Calculated properties

cubic Cl6InKRb2 (Fm-3m, cubic); r2SCAN+rVV10; cell volume per atom 31.3 Å³/atom
triclinic silver lead diphosphate (P-1, triclinic); DFT-r2SCAN; cell volume per atom 13.9 Å³/atom [measured: volume = 14.17 Å³/atom (diffraction)]
monoclinic GdHOS (P2_1/m, monoclinic); DFT-r2SCAN; cell volume per atom 16.1 Å³/atom
Mn2Zn5Ga (Pbam); DFT-r2SCAN; cell volume per atom 14.0 Å³/atom
tetragonal LiOSeY (P4/nmm, tetragonal); DFT-HSE06; cell volume per atom 16.8 Å³/atom
orthorhombic ClO2SbSr (Cmcm, orthorhombic); r2SCAN+rVV10; cell volume per atom 18.4 Å³/atom
La8Ir24Ga15Al (Cmm2); DFT-r2SCAN; cell volume per atom 17.6 Å³/atom
Rh2AlSi2 (P-3m1); DFT-r2SCAN; cell volume per atom 14.3 Å³/atom
monoclinic SSe2Zr (P2_1/m, monoclinic); HSE06+D3; cell volume per atom 21.3 Å³/atom
tetragonal GaKTe2 (I-42d, tetragonal); r2SCAN+rVV10; cell volume per atom 35.2 Å³/atom
Zr3Ni3Sb4 (I-43d); r2SCANh; cell volume per atom 18.6 Å³/atom [measured: volume = 18.60 Å³/atom (295 K, diffraction)]
monoclinic AsBe2P3Sn2 (C2, monoclinic); DFT-r2SCAN; cell volume per atom 20.5 Å³/atom